compound  space group  case  expt.  theory  remark  result
SrBiO3  -  (11-20)-oriented slab, thickness: approx. 12 Å, indexing: ordered cell  -  HISS  -  calculated lowest direct band-gap energy E_dir 2.633 eV
orthorhombic K2AgVS4 (010)  Fddd  16.1-Å-thick slab  -  HSE06  -  calculated lowest direct band-gap energy E_dir 1.883 eV
Hf3S2Se2Te2  C2  sheet, 2 layers  -  LDA  -  calculated lowest direct band-gap energy E_dir 0.897 eV
orthorhombic CdHgOSe (100)  Pca2_1  16.7-Å-thick slab  -  LDA  doubtful: the gap is so narrow that the bands may be crossed or inverted  calculated lowest direct band-gap energy E_dir 0.209 eV
trigonal MgZn2P2 (11-20)  P-3m1  7.8-Å-thick slab  -  HISS  -  calculated lowest direct band-gap energy E_dir 1.936 eV
In2Ga3Sb5  I-4m2  (100) surface, 4.4 Å film  bulk Ga0.6In0.4Sb (alloy, F-43m): band gap 0.4 eV (polycrystal, 300 K, electrical and optical)  HSE06  -  calculated lowest direct band-gap energy E_dir 1.286 eV
monoclinic AuSnAs  C2  -  -  HISS  -  calculated lowest direct band-gap energy E_dir 1.068 eV; harmonic mean of the directional hole effective masses 0.204 m_0
β-indium monoselenide  -  atomically thin sheet, 2 monolayers  InSe (P63/mmc): band gap 1.34 eV (as the energy of the lowest free exciton, at 17 K, by optical absorption, on a single crystal)  LDA  -  calculated lowest direct band-gap energy E_dir 1.159 eV
monoclinic La3NTeSe (110)  P2_1/m  3.8-Å-thick slab  -  HSE06  doubtful: the gap is so narrow that the bands may be crossed or inverted  calculated lowest direct band-gap energy E_dir 0.213 eV
trigonal KCdSbCl6 (11-20)  P312  3.4-Å-thick slab  -  HSE06  -  calculated lowest direct band-gap energy E_dir 3.243 eV
orthorhombic sodium iodate (100)  Pnma  12.8-Å-thick slab  -  HSEsol  -  calculated lowest direct band-gap energy E_dir 4.964 eV
monoclinic ZnSb2  P2_1/c  -  -  HSE06  -  calculated lowest direct band-gap energy E_dir 0.878 eV
orthorhombic thallium(I) triiodide  Pnma  -  -  HSE12  -  calculated lowest direct band-gap energy E_dir 2.942 eV
orthorhombic SrSnS2  Pmn2_1  -  -  HISS  -  calculated lowest direct band-gap energy E_dir 1.065 eV; harmonic mean of the directional hole effective masses 0.167 m_0
cubic SrSnF6 (001)  Fm-3m  17.5-Å-thick slab  -  HSE06  -  calculated lowest direct band-gap energy E_dir 7.444 eV
InGaSb2  Pmc21  (010) surface, 7.7 Å film  bulk Ga0.5In0.5Sb (alloy, F-43m): band gap 0.34 eV  rev-vdW-DF2  -  calculated lowest direct band-gap energy E_dir 0.593 eV